crystal; symmetry; case; method; remark; top zone-centre optical mode [cm^-1]; measured
LiAsZr2O6; No. 123; -; MACE-MPA-0 (machine-learned potential); without LO-TO splitting; 775; -
ordered In0.5Sc0.5N; No. 8; -; PET-OMAD-S (machine-learned potential); without LO-TO splitting; 602; -
GeSb2O6; No. 162; -; MACE-MPA-0 (machine-learned potential); without LO-TO splitting; 597; -
W2IrCu; Pmm2; -; PET-OMat-S (machine-learned potential); without LO-TO splitting; 219; -
BAlAs2; No. 164; -; MACE-MPA-0 (machine-learned potential); without LO-TO splitting; 225; -
NiFe; Pm-3m; -; MEAM (force field); without LO-TO splitting; 253; -
In5PBiSb3; No. 160; -; PET-MAD-S 1.6 (machine-learned potential); without LO-TO splitting; 301; -
TlPd5Se; No. 123; -; MACE-MPA-0 (machine-learned potential); without LO-TO splitting; 166; -
Al2CTe; No. 160; strained +1.5% in shear between [1-100] and [0001]; DFT-PBEsol; without LO-TO splitting; 686; -
rhombohedral elemental antimony; No. 166; -; DFT-PBE; without LO-TO splitting; 145; highest zone-centre phonon 150.8 cm⁻¹ (single crystal, 290 K, femtosecond pump-probe reflectivity)
Hf2TiO6; Immm; -; MACE-MPA-0 (machine-learned potential); without LO-TO splitting; 655; -
delta-SnAu; No. 194; under uniaxial strain of +1% in the [11-20] direction; DFT-PBEsol; without LO-TO splitting; 162; -
In2GaP3; Imm2; -; DFT-PBEsol; without LO-TO splitting; 361; -
L10 AgAu; No. 123; -0.5% equibiaxial strain in (100); EAM (force field); without LO-TO splitting; 159; -
MoTe4Br; -; sheet, +1% in-plane uniaxial strain perpendicular to the shortest lattice vector; SevenNet-0 (machine-learned potential); without LO-TO splitting; 204; -
GaB3N2P2; No. 156; -; GFN1-xTB (tight binding); without LO-TO splitting; 858; -
TaCuO3; No. 63; -; MACE-MPA-0 (machine-learned potential); "doubtful: it relaxed to a cell whose proportions differ from the given one's by over 8%; without LO-TO splitting"; 781; -
L12 Ru3Nb; No. 221; -2.4% equibiaxial strain in (001); CHGNet 0.3.0 (machine-learned potential); without LO-TO splitting; 134; -
SnGe2SiO8; No. 35; -; DFT (LDA); without LO-TO splitting; 856; -
AlGa2SbAs2; No. 44; -; DFT-PBEsol; without LO-TO splitting; 355; -
BiNbK2O6; No. 225; -; SevenNet-l3i5 (machine-learned potential); without LO-TO splitting; 772; -
perovskite barium metastannate; -; under uniaxial strain of -0.5% in the [111] direction; vdW-DF2; without LO-TO splitting; 530; BaSnO3 (cubic perovskite, Pm-3m): highest zone-centre phonon 723 cm⁻¹ (single crystal, LO3 mode, flux-grown, far-IR spectroscopy)
Zn2NCl; No. 156; +2% equibiaxial strain in (0001); PBE+D3(BJ); without LO-TO splitting; 588; -
ordered InSb0.25As0.75; No. 215; under biaxial strain of +3% in the (001) plane, other dimensions fixed; DFT-PBEsol; without LO-TO splitting; 188; -